Calculated properties

Formula; Symmetry; System; expt.; Method; Remark; Result
Al4Ag5; P-1; +1.5% uniaxial strain along [001]; -; DFT-r2SCAN; -; "electronic density of states near the Fermi level (within about 0.2 eV) 0.209 states/eV per atom; strain-induced change in total energy 1.429 meV atom⁻¹; uniaxial stress (tension positive) 2.015 GPa"
IrLiS2; P-3m1; -; -; DFT (LDA); -; bulk modulus K 85 GPa
ZrSi3S8; C2/m; -; -; r2SCAN+D3(BJ); -; ΔE relative to the P-3m1 configuration 0.671 meV atom⁻¹
C2H4O2SSe; Pc; at 4.5 GPa; C2H4O2SSe (Pc) at ambient pressure: volume = 11.87 Å³/atom (173 K, diffraction); PET-OMat-S+D3(BJ) (machine-learned potential); -; mean atomic volume 10 Å³ per atom
Al3GaNb2; R-3m; -; -; BEEF-vdW; doubtful; electronic density of states near the Fermi level (within about 0.2 eV) 0.625 states/eV per atom
C9H5F3MoO3; P1; at 4 GPa; -; DD-r2SCANH; -; calculated E_g 5.6 eV
CdMgSe2; R-3m; -; -; DFT-PBEsol; -; calculated min. direct gap 0.761 eV
TiBaS4; C2/c; -; -; DFT-HSE06; -; calculated min. direct gap 2.459 eV
ZnBa2F6; I4/mmm; -; -; PET-OMAD-S+D3(BJ) (machine-learned potential); -; mean atomic volume 15 Å³ per atom
TiZrHfS3Se3; Cm; -; -; r2SCAN+D3(BJ); -; mean atomic volume 23 Å³ per atom
AgCoLa2; P4/mmm; -; -; PET-OMat-S (machine-learned potential); -; formation energy per atom -0.1 eV/atom
Sn2HgZnS4; Cm; -; -; DFT (LDA); -; conduction-band effective mass 0.18 m_0